compound; space group; method; volume per atom [Å³ per atom]; experimental value
tetragonal Sr2BeSi2O7; P-421m; DFT (r2SCAN); 12.5; -
tetragonal DyCo2Si2; I4/mmm; DFT (r2SCAN); 14.4; volume = 14.71 Å³/atom (diffraction)
Ta4Ni4B3; P-6m2; DFT (r2SCAN); 11.9; -
hexagonal Ba6Y2Ti4O17; P63/mmc; DFT (r2SCAN); 15.6; volume = 15.50 Å³/atom (diffraction)
tetragonal Hf9HgSn2; P4/mmm; DFT (r2SCAN); 21.3; -
tetragonal Gd4Cu2O; I4/mmm; DFT (r2SCAN); 22.2; -
D03 TaW3; -; DFT (r2SCAN); 16.3; -
orthorhombic Ba(BF4)2; Pnn2; DFT (r2SCAN); 17.4; Ba(BF4)2 (C2/m): volume = 12.61 Å³/atom (200 K, diffraction)
Ti4Al2O; P-3m1; DFT (r2SCAN); 14.6; -
cubic ZrH3; Pm-3n; DFT (r2SCAN); 7.1; -
HfRuRh2In2; P4mm; DFT (r2SCAN); 16.6; -
orthorhombic YHfZr7Al3; Amm2; DFT (r2SCAN); 21.4; -
CuZn2PS; P42/nmc; DFT (r2SCAN); 17.4; -
tetragonal SrCdPF; P4/nmm; r²SCAN+rVV10; 19.9; -
pyrite-type SiN2; -; DFT (r2SCAN); 7.3; -
tetragonal YB2C2; P4/mbm; DFT (r2SCAN); 10.2; -
monoclinic CdIn3GeN5; P21; DFT (r2SCAN); 14.6; -
Li4TeO5; I4/m; DFT (r2SCAN); 9.2; Li4TeO5 (P-1): volume = 9.12 Å³/atom (diffraction)
hexagonal NH4Lu2Be2F11; P63; DFT (r2SCAN); 11.4; -
Fe4Co3B2; P4/mmm; DFT (r2SCAN); 9.9; -
IrAl3; P63/mmc; DFT (r2SCAN); 15.3; -
rhombohedral WTe3O12; R-3; r²SCAN+rVV10; 12.1; -
trigonal Sc5Ti3Mo2B14C3; P3m1; DFT (r2SCAN); 9.7; -
orthorhombic Pt4InSn; Amm2; DFT (r2SCAN); 16.9; -